- Hf3Zr2O10 [R-3m]: LDA calculated minimum direct energy gap 3.573 eV
- MoSSe [P63mc]: PBE0 calculated minimum direct energy gap 2.911 eV
- Tl3TaSe4 [I-43m]: HSEsol calculated minimum direct energy gap 2.883 eV
- monoclinic SrC2: GW (G0W0 from PBE) calculated minimum direct energy gap 4.620 eV
- Rb2YAuCl6 [Fm-3m]: PBE0@PBE calculated minimum direct energy gap 4.668 eV
- diopside (CaMgSi2O6) [C2/c]: PBE0 calculated minimum direct energy gap 7.756 eV
- Al2InN3 [Immm]: HSE03 calculated minimum direct energy gap 3.622 eV
- BiCl3 [Pm-3m], +2% biaxial strain in the (001) plane, other dimensions held: GLLB-SC calculated minimum direct energy gap 2.455 eV
- GaAl2N3 [P-3m1], +1.2% (0001) biaxial strain: HSE06@PBE calculated minimum direct energy gap 3.787 eV; vs measured: GaAl2N3 (alloy, P63mc): band gap 4.87 eV (film, optical transmittance and reflectance)
- InAlO3 [R3c], uniaxial [1-100] strain of -0.75%: PBEsol calculated minimum direct energy gap 2.406 eV
- SnGeSe2 [Pmc21], (001) in-plane biaxial strain of +1.5%, no out-of-plane cell relaxation: GW (G0W0 from PBEsol) calculated minimum direct energy gap 1.187 eV
- MoS2, 2D sheet, using the MoSe2 cell parameters: HSE06 calculated minimum direct energy gap 1.786 eV
- BaMgSe2 [R-3m], at 4 GPa: PBE+D4 calculated minimum direct energy gap 2.200 eV
- CdHgTe2 [P3m1]: B3LYP calculated minimum direct energy gap 0.813 eV
- ScSbSeTe2, sheet, on the lattice of AsSbSeTe2: HSE06 calculated minimum direct energy gap 1.814 eV
- CdZnP4 [F222], on the lattice of CdZnAs4: HSE06 calculated minimum direct energy gap 1.669 eV
- In2BAlN4 [I-4]: PBEsol calculated minimum direct energy gap 1.485 eV
- MgZnO2 [Ama2]: PBE calculated minimum direct energy gap 1.874 eV; vs measured: MgZnO2 (alloy, P63mc): band gap 4.5 eV (film)
- γ-Ge3N4, +0.75% (001) biaxial strain: AM05 calculated minimum direct energy gap 1.950 eV
- ScYAl2O6 [I-42m]: PBE calculated minimum direct energy gap 3.058 eV
- KLiH2O2 [C2]: PBEsol+D3(BJ) (remark: doubtful: it relaxed to a cell whose proportions differ from the given one's by over 8%) calculated minimum direct energy gap 3.780 eV
- Ta3VO10 [Pm], at 6 GPa: WC calculated minimum direct energy gap 1.808 eV
- Sn4SiSe10 [P-3m1]: HSE06 calculated minimum direct energy gap 1.365 eV
- Sr2AlBiO6 [Fm-3m]: PBE (remark: doubtful: the gap is so narrow that the bands may be crossed or inverted) calculated minimum direct energy gap 0.111 eV
- FeGa3 [P42/mnm], (001) in-plane biaxial strain of +2.4%, no out-of-plane cell relaxation: PBE0 calculated minimum direct energy gap 1.994 eV
- NbOCl3 [P42/mnm], -1.2% (001) biaxial strain: rev-vdW-DF2 calculated minimum direct energy gap 2.459 eV
- LaY5Al2O12 [Cm], strained +3.38% in shear between [001] and [010]: HSE06@PBE calculated minimum direct energy gap 6.263 eV
- KMgSb [P4/nmm]: GW (G0W0 from PBE) calculated minimum direct energy gap 1.985 eV
- Na2TaNbO6 [R3], +1% biaxial strain in the (0001) plane: PBE calculated minimum direct energy gap 2.563 eV
- In3AlSb4 [Pmm2], -0.75% (100) biaxial strain: PBE+D3(BJ)+SOC (remark: doubtful: the gap is so narrow that the bands may be crossed or inverted) calculated minimum direct energy gap 0.138 eV
- InBN2 [Cm]: LDA (remark: doubtful: the gap is so narrow that the bands may be crossed or inverted) calculated minimum direct energy gap 0.204 eV
- PbSiO4 [F-43m]: HSE06 calculated minimum direct energy gap 2.457 eV